First-principles data

crystal	system	theory	volume [Å³ per atom]	lab value
moissanite-6H (SiC)	(0001) plane strained biaxially by +2%	GFN1-xTB (tight binding)	12	unstrained SiC (6-layer polytype, P63mc): volume = 10.36 Å³/atom (diffraction)